First-principles data

1. SnCsF3 (space group Pm-3m): r2SCAN with independent particles and HSE06's gap, at 589 nm birefringence Δn at 589 nm for a photon energy below the direct gap 0.000, index of refraction at λ = 589 nm (if hν is below the direct bandgap) 2.02
2. Ni2TlSe3 (space group R-3m): HSE06 theoretical minimum vertical gap between the valence and conduction bands 0.83 eV
3. Fe3U3Sb4 (space group I-43d): r2SCAN+rVV10 enthalpy of formation -0.3 eV atom⁻¹
4. ordered GeI0.5Cl1.5 (space group Cm), gap: HSE06, wavelength: 589, thickness: 500: an independent-particle absorption spectrum (r2SCAN, shifted to HSE06's gap) theoretical absorption onset offset E_onset − E_g 0.00 eV, birefringence Δn at 589 nm 0.844
5. CuTe2 (space group Pnnm): linear response in PBEsol λ_ep 0.62 [measured: CuTe2 (Pa-3): electron–phonon coupling constant = 0.5 (by McMillan's formula, from Tc and the Debye temperature)]
6. CuAcPbS3 (space group Cmcm): r²SCAN theoretical minimum vertical gap between the valence and conduction bands 1.87 eV
7. WOsSi (space group Pnma): r²SCAN atomic volume 14 A^3/atom
8. MgBaHF3 (space group Cmc21): r²SCAN high-frequency dielectric constant 2.54